Calculated properties

HfTi2NbN4 (P4mm) was studied in PET-MAD-S 1.6 (machine-learned potential), where its elastic constant C44 equals 72.25 GPa.

In the lab, Te (P3221) shows a C44 of 32.7 GPa (trigonal, single crystal, 298 K), a Poisson's ratio of 0.33 (hexagonal), a longitudinal speed of sound of 2610 m/s, or 2.61 km/s, a transverse speed of sound of 1.41 km/s (polycrystal, 98% dense, ultrasonic pulse-echo) and a Debye temperature of 152 K (calorimetric, low-temperature limit). Within PET-OMat-S (machine-learned potential), trigonal tellurium (P3_221) (remark: doubtful: it relaxed to a cell whose proportions differ from the given one's by over 8%) is found to have an elastic constant C44 of 23.31 GPa, a Poisson's ratio (Hill average) of 0.291, a longitudinal speed of sound in a polycrystal of 2.563 km/s, a transverse speed of sound in a polycrystal of 1.391 km/s and an elastic Debye temperature of 141.1 K.

CaF2-type nickel disilicide was studied in DFT (PBE), where its elastic constant C44 equals 66.59 GPa.

ScZn2Te3H (P-6m2) was studied in PET-MAD-S 1.6 (machine-learned potential), where its elastic constant C44 equals 18.28 GPa.

PtAg2Cu3 (P4mm) was studied in EAM (force field) (remark: doubtful: it relaxed to a cell whose proportions differ from the given one's by over 8%), where its elastic constant C44 equals 57.79 GPa.

IrCo3Si4 (R3) was studied in DFT (PBE), where its elastic constant C44 equals 95.24 GPa, its Poisson's ratio (Hill average) equals 0.313, its longitudinal speed of sound in a polycrystal equals 6.423 km/s, its transverse speed of sound in a polycrystal equals 3.354 km/s and its elastic Debye temperature equals 493.0 K.

Within PET-OMat-S+D3(BJ) (machine-learned potential), Ga2AsSb (P3m1) is found to have an elastic constant C44 of 24.16 GPa, a Poisson's ratio (Hill average) of 0.275, a Vickers hardness (empirical estimate) of 4.560 GPa, a longitudinal speed of sound in a polycrystal of 4.247 km/s, a transverse speed of sound in a polycrystal of 2.368 km/s and an elastic Debye temperature of 265.3 K.

Experimentally, Pt (Fm-3m) has a C44 of 76.5 GPa (single crystal, 300 K), a Poisson's ratio of 0.39, a longitudinal speed of sound of 4.08 km/s (polycrystal), a transverse speed of sound of 1.67 km/s (polycrystal, 293 K) and a Debye temperature of 225 K (fcc, 298 K). Pt (platinum) (Fm-3m) was studied in WC, where its elastic constant C44 equals 76.83 GPa, its Poisson's ratio (Hill average) equals 0.394, its longitudinal speed of sound in a polycrystal equals 4.164 km/s, its transverse speed of sound in a polycrystal equals 1.743 km/s and its elastic Debye temperature equals 236.8 K.

When Rh (Fm-3m) is measured, the C44 is 184 GPa (fcc, 300 K), the Poisson's ratio is 0.26 (fcc, 293 K), the longitudinal speed of sound is 6.194 km/s (298 K), the transverse speed of sound is 3465 m/s (polycrystal, 293 K) and the Debye temperature is 512 K (compiled low-temperature limit). Within PW91, face-centered cubic elemental rhodium is found to have an elastic constant C44 of 179.5 GPa, a Poisson's ratio (Hill average) of 0.256, a longitudinal speed of sound in a polycrystal of 6.129 km/s, a transverse speed of sound in a polycrystal of 3.510 km/s and an elastic Debye temperature of 480.4 K.

Ni3Cu4 (I4/mmm) was studied in MACE-MPA-0 (machine-learned potential), where its elastic constant C44 equals 97.75 GPa, its Poisson's ratio (Hill average) equals 0.323, its longitudinal speed of sound in a polycrystal equals 5.187 km/s, its transverse speed of sound in a polycrystal equals 2.651 km/s and its elastic Debye temperature equals 391.6 K.

ZnHgSeTe (P3m1) was studied in DFT (PBE), where its elastic constant C44 equals 14.44 GPa, its Poisson's ratio (Hill average) equals 0.330, its longitudinal speed of sound in a polycrystal equals 3.057 km/s, its transverse speed of sound in a polycrystal equals 1.539 km/s and its elastic Debye temperature equals 165.4 K.

Within PET-OMat-S (machine-learned potential), InPb (R-3m) is found to have an elastic constant C44 of 5.00 GPa, a Poisson's ratio (Hill average) of 0.416, a longitudinal speed of sound in a polycrystal of 2.260 km/s, a transverse speed of sound in a polycrystal of 0.857 km/s and an elastic Debye temperature of 93.19 K.